Calculated properties

| formula | symmetry | system | theory | remark | result | experiment |
|---|---|---|---|---|---|---|
| La3Au2Ag3 | P-62m | neutral Au-on-Ag antisite, 24-atom cell, from the pure elements | r²SCAN | - | formation energy -1.0 eV | - |
| PtS2Cl2 | C2/m | sheet, 4 layers | GW (G0W0@r2SCAN) | - | calculated lowest direct bandgap 1.821 eV | - |
| orthorhombic Mn-Ni compound Mn2Ni | Pnma | neutral vacancy on the Mn sublattice (VMn) (site 1 of 2), periodic cell with 24 atoms | PBEsol | doubtful | mean outward relaxation of the nearest neighbours around the defect -0.027 Å; displacement d_max of the most displaced host atom 0.124 Å | - |
| (110) tetragonal Ti-Ta-Ru-Co compound Ti3Ta2Ru4Co surface | P4mm | 6.4 Å thin film | HSE06 | - | calculated bandgap 0.0 eV | - |
| La2PdGe2 | C2/m | Ni substituting for Pd, 1 in 6 | PET-OMat-S (machine-learned potential) | - | substitution energy 0.8 eV | - |
| monoclinic lithium cadmium indium selenide LiCdInSe3 | Cm | P incorporated on the Se sublattice (PSe) (next to 1 Cd, 2 In and 1 Li), 1 out of 18 | r²SCAN | - | substitution energy 2.4 eV | - |
| tetragonal Pb2SSe | P4mm | Au incorporated on the Pb sublattice (AuPb) (next to 4 S and 2 Se), doped with 25% gold | HSE06 | - | calculated maximum bandgap in the neighbourhood of the Fermi energy 0.686 eV; calculated HOMO-LUMO energy gap ΔEHL 0.000 eV | undoped PbS0.5Se0.5 (alloy, Fm-3m): band gap 0.33 eV (300 K) |
| (110) cubic potassium strontium rhodium hydride KSrRhH6 surface | F-43m | 5.4 Å thin film | mBEEF | - | conduction band minimum below the vacuum level 1.3 eV | - |